DFT results

r²SCAN run on AlCoRuHf (F-43m) finished: frequency of the lowest Γ-point optical mode (negative values denote imaginary frequencies) = 202.2 1/cm
PBEsol run on Cd2Zn3SSe4 (R3m), -4.5% biaxial strain in the (11-20) plane, other dimensions held finished: frequency of the lowest Γ-point optical mode (negative values denote imaginary frequencies) = 18.53 1/cm
r²SCAN run on SnSi6C (P3m1), at 15 gigapascals finished: V/N = 16.9 Å³ per atom
HSE06 run on ZnCoZr (Cmcm) finished: bulk elastic modulus = 149 GPa
HSE06 run on Heusler AlCu2Hf (Fm-3m) finished: frequency of the lowest Γ-point optical mode (negative values denote imaginary frequencies) = 142.8 1/cm
r²SCAN+D3(BJ) run on V4Ba5O15 (P-3m1) finished: mh* (harmonic average over directions) = 1.331 m₀
MACE-MPA-0 (machine-learned potential) run on ordered Ag2GeTe2.5S0.5 (Cm) finished: V/N = 30.7 Å³ per atom
PBEsol run on InSnNi2 (P4/mmm) finished: elastic constant C13 = 114.6 GPa, elastic constant C33 = 164.3 GPa, elastic constant C44 = 40.01 GPa, Voigt-Reuss-Hill Poisson ratio ν_VRH = 0.382, longitudinal acoustic velocity (polycrystalline average) = 4.279 km s⁻¹, polycrystalline shear wave velocity = 1.873 km s⁻¹
SG4 run on ordered MgS0.8Te0.2 (I-4m2), -1% isotropic strain within the (001) plane finished: strain energy = 0.575 meV/atom, mean in-plane stress (negative in compression) = -0.384 GPa
PBEsol run on Pb3Ge2Si (P3m1) finished: V/N = 31.0 Å³ per atom
LC-ωPBE run on SnHgK2Se4 (I-42m) finished: computed lowest direct bandgap = 7.017 eV
PBEsol run on YOF (P4/nmm) finished: V/N = 11.4 Å³ per atom; vs observed: YOF (R-3m): volume 13.10 Å³/atom (diffraction)
HSE06 run on ordered Sn0.2Si0.8 (Imma), fixed GeSi4 cell finished: computed band-gap energy = 0.00 eV
GLLB-SC run on rock-salt muriate of potash (Fm-3m), fixed TlCl cell finished: CBM effective mass = 0.51 m₀; vs observed: unstrained KCl (Fm-3m): electron mass 0.922 m_e (polaron mass, low temperature, cyclotron resonance)
SevenNet-l3i5 (machine-learned potential) run on PbVO2 (R-3m), uniaxial strain ε = +2% along [11-20] finished: frequency of the lowest Γ-point optical mode (negative values denote imaginary frequencies) = 47.95 1/cm
optPBE-vdW run on PdAuO2 (P63/mmc) finished: V/N = 15.0 Å³ per atom